[r2SCAN+rVV10] K2NaSb (P63/mmc): calculated energy band gap = 0.85 eV
[HSE06 hybrid DFT] Li5LuS4 (P-42m): calculated energy band gap = 4.19 eV
[HSE06 hybrid DFT] Ba2Sn (Fm-3m): calculated energy band gap = 0.53 eV
[HSE06 hybrid DFT] Ag5BiSe4 (Cmc21): calculated energy band gap = 0.83 eV
[HSE06 hybrid DFT] K3Ag3Bi2 (R-3m): calculated energy band gap = 1.52 eV
[r2SCAN+U] Co2TaWO8 (P2): calculated energy band gap = 1.15 eV
[r2SCAN+U+rVV10] Tl3CrBrCl4 (P4/mbm): calculated energy band gap = 2.27 eV
[r2SCAN+rVV10] PbTaO4 (C2): calculated energy band gap = 1.25 eV
[GW (G0W0 from r2SCAN)] Si5P4H10 (P1), start: r²SCAN: calculated energy band gap = 5.09 eV
[HSEsol] Cs2AgBi (P63/mmc): calculated energy band gap = 0.00 eV
[r2SCAN+U] K6Mn7Sb3O18 (P-1): calculated energy band gap = 0.47 eV
[r2SCAN+rVV10] Rb2CaCl4 (I4/mmm): calculated energy band gap = 5.53 eV
[r2SCAN+D4] Mo2TeBr5 (C2/m): calculated energy band gap = 1.39 eV
[HSE06 hybrid DFT] Rb3NaPd2H4 (P21/m): calculated energy band gap = 1.10 eV
[HSE06 hybrid DFT] GeMo2Si3N8 (Pm): calculated energy band gap = 2.01 eV
[HSE06 hybrid DFT] Lu2BiO2 (P-3m1): calculated energy band gap = 0.00 eV [measured: Lu2BiO2 (ThCr2Si2 type, I4/mmm): band gap 0 eV (a metal, no gap)]
[HSE06 hybrid DFT] LuYBr3 (C2/m): calculated energy band gap = 1.13 eV
[HSE06 hybrid DFT] potassium dithioferrate (KFeS2) (C2/c): calculated energy band gap = 2.54 eV [measured: band gap 0.35 eV]
[r2SCAN+rVV10] Pb2SeCl2 (P-3m1): calculated energy band gap = 1.85 eV
[HSE06 hybrid DFT] K2TlCl3 (Cmcm): calculated energy band gap = 3.45 eV
[r2SCAN+rVV10] Hg3Au2S4 (C222): calculated energy band gap = 0.00 eV
[HSE06 hybrid DFT] Mg2OsH6 (Fm-3m): calculated energy band gap = 4.66 eV
[HSE06 hybrid DFT] Cu2AlBS4 (I-4): calculated energy band gap = 3.00 eV
[HSE06 hybrid DFT] lanthanum tantalum oxynitride (LaTaON2) (Ima2): calculated energy band gap = 2.16 eV [measured: LaTaON2 (alloy, C2/m): band gap 1.9 eV (optical measurement)]